First-principles data

PBE predicts that N2 Nb1 V1 [#156] ((0001) plane strained biaxially by +1%, remaining dimensions unchanged) has an average DOS within approximately ±0.2 eV of the Fermi level of 0.412 states/eV per atom, a strain energy of 4.115 meV/atom and a mean in-plane stress (negative in compression) of 6.788 GPa.
PBEsol predicts that Hf1 Mn1 O6 Sr2 [#123] (remark: not the ground state) has a cell volume per atom of 12.4 Å3/atom.
r2SCAN gives Ge1 Mo2 Sn1 Te6 [#146] an average DOS within approximately ±0.2 eV of the Fermi level of 0.395 states/eV per atom, a spin polarization around the Fermi energy of 64.05 % and a largest single-site spin moment (m_max) of 2.225 Bohr magnetons.
revPBE+D3(BJ) gives a freestanding sheet of Bi1 S3 Sb1 an IP of 5.60 eV.
SCAN gives O5 Ta2 [#65] (-0.8% equibiaxial strain in (001)) a harmonic average of the effective mass of holes over crystal directions of 2.102 m₀.
PBE predicts that CdMn5S6 [C2/m] (remark: not the ground state; doubtful) has a heat of formation of -0.41 eV per atom.
PBE+U gives Ca3 F8 Zn1 [#65] ((100) plane strained biaxially by -3.6%, remaining dimensions unchanged) an average electron effective mass of 0.59 m₀.
LAK gives Cu1 H2 Li1 [#123] a cell volume per atom of 8.4 Å3/atom.
PBEsol gives Ba1 O6 Sr1 V2 [#187] ((0001)-layered antiferromagnetic order) a largest single-site spin moment (m_max) of 0.000 Bohr magnetons.
LDA gives Pd1 Sb1 Sc1 [#216] (with the lattice vectors of ScNiSb) a second-order elastic constant C44 of 78.15 GPa, a Poisson's ratio (Voigt–Reuss–Hill average) of 0.350, a polycrystalline longitudinal elastic wave velocity v_l of 5.973 km/s, an aggregate shear-wave velocity V_S of 2.866 km/s and a Θ_D (elastic) of 367.2 K.
LDA predicts that rock-salt ScN [Fm-3m] has a bulk modulus of 229 GPa. When it is measured, the bulk modulus is 221 GPa (powder, synchrotron XRD in a diamond anvil cell to 53.9 GPa).
PBE gives Cs1 Fe2 Se3 [#63] (remark: not the ground state; doubtful) an average DOS within approximately ±0.4 eV of the Fermi level of 0.670 states/eV per atom.
PBE+D3(BJ) gives R-Nb2O5 [C2/m] a total-energy difference E − E_Pbam of 36.92 meV/atom.
rigid-ion Morse (force field) gives Mg1 O2 Zn1 [#156] (-3% [0001] uniaxial strain) a strain energy of 1.822 meV/atom and a σ_uniaxial (tensile > 0) of -1.358 GPa.
RPBE predicts that Mo2 W1 [#12] ((001) plane strained biaxially by +2%, remaining dimensions unchanged) has an average DOS within approximately ±0.2 eV of the Fermi level of 0.549 states/eV per atom.
r2SCAN+D3(BJ) gives Ba2AlTaO6 [Fm-3m] (started as R-3) a bulk modulus of 182 GPa.